Calculated properties

Crystal  Space group  Case  Functional  Remark  Result  observed
Sn3In2Cu3  R-3m  on the lattice of Ag3In2Sn3  r2SCAN+rVV10  doubtful  D(E) averaged from about 0.2 eV below to about 0.2 eV above EF 0.344 states/eV per atom  -
Ni3Pt2Co3Fe8  Amm2  +1.6% biaxial strain in the (100) plane, other dimensions held  EAM (force field)  -  strain energy Es 6.103 meV atom⁻¹; average in-plane normal stress (+ tensile, − compressive) 5.069 GPa  -
GaZn4Pt2Si  P-6m2  -  PBEsol  -  average volume per atom 15.1 Å3/atom  -
C4H6N6O3  C2/c  at 1 GPa  rVV10  -  average volume per atom 9.0 Å3/atom  C4H6N6O3 (C2/c) at ambient pressure: volume 9.76 Å³/atom (100 K, diffraction)
Cu2Gd  Imma  +3% biaxial strain in the (001) plane, other dimensions held  HSE06  -  D(E) averaged from about 0.2 eV below to about 0.2 eV above EF 0.552 states/eV per atom; spin polarisation in the vicinity of the Fermi level 9.61 %; highest spin moment of any atom 7.196 Bohr magnetons  -
InTlSe  C2/m  +1.5% biaxial strain in the (001) plane  r2SCAN  -  D(E) averaged from about 0.2 eV below to about 0.2 eV above EF 0.151 states/eV per atom  -
Ir2SrSi2  I4/mmm  -3% uniaxial strain along [100]  vdW-DF-C09  -  D(E) averaged from about 0.2 eV below to about 0.2 eV above EF 0.294 states/eV per atom; strain energy Es 11.26 meV atom⁻¹; tension-positive uniaxial stress -6.630 GPa  -
Pt3Ta  I4/mmm  -  HSEsol  without LO-TO splitting  highest phonon wavenumber at q = 0 (without LO–TO splitting) 192 cm-1  -
GaYF6  Fm-3m  -  LDA  doubtful  hole effective mass mh* harmonically averaged over directions 3.622 m_e  -
C6H9TlF3NO  P2_1/c  -  LDA  -  calculated Eg 3.52 eV  -
Al3GaP3Sb  R3m  -  HSE06  -  formation energy -0.52 eV/atom  -
Al6Zr  Fm-3m  -  HSE06  -  calculated Eg 0.00 eV  -
Al6Se5S  P3m1  +3% biaxial strain in the (0001) plane  LDA  -  calculated direct band gap 1.351 eV  -
SnSeTe  C2/m  -  LDA  -  average volume per atom 27.0 Å3/atom  -
AgV2O6  P-1  -  PBEsol  -  highest spin moment of any atom 0.401 Bohr magnetons; median optical excitation energy 4.147 eV  -
Ni2Fe3  P4/mmm  -  MEAM (force field)  -  average volume per atom 11.6 Å3/atom  -